Simulation summary

According to PBEsol, AlFeLa₂O₆ [P4/mmm, #123] (remark: doubtful) has a B_0 of 209 GPa. At the HISS level, MnRu4Pb3 [I4/mmm] (+0.8% biaxial strain in the (001) plane) shows a total magnetic moment per atom of 0.00 μB per atom. At the r²SCAN level, Mg2NiAl [P63/mmc] (+1.5% uniaxial strain along [1-100]) shows a unit-cell edge length a of 4.286 angstrom, a c-axis lattice parameter of 8.491 angstrom, a mass density of 3.338 g/cm³, a mean nearest-neighbour (NN) spacing of 2.632 angstrom, a shortest Ni–neighbor distance in the first coordination shell of 2.448 angstrom and a largest Ni–ligand distance in the first coordination shell of 2.487 angstrom. At the RPA@r2SCAN level, Ni₂TaZn [P4/mmm, #123] shows an E_form of -0.23 eV per atom. According to PBEsol, MnLiAs [P4/nmm, #129] (biaxially strained by -0.5% in the (100) plane) has a mean atomic volume of 16.5 Å³/atom. When unstrained MnLiAs (P4/nmm) is measured, the volume is 18.72 Å³/atom (diffraction). According to HSE06, FePTe [P2₁/c, #14] has a mean atomic volume of 16.3 Å³/atom. According to r²SCAN, Sc₂Ba₂O₅ [P4/mmm, #123] (20 GPa) has a mean atomic volume of 13.8 Å³/atom. At the SevenNet-l3i5 (machine-learned potential) level, InSbF₆ [R3̄, #148] shows a lowest optical-branch frequency at the BZ center (negative for an imaginary mode) of -26.46 cm^-1.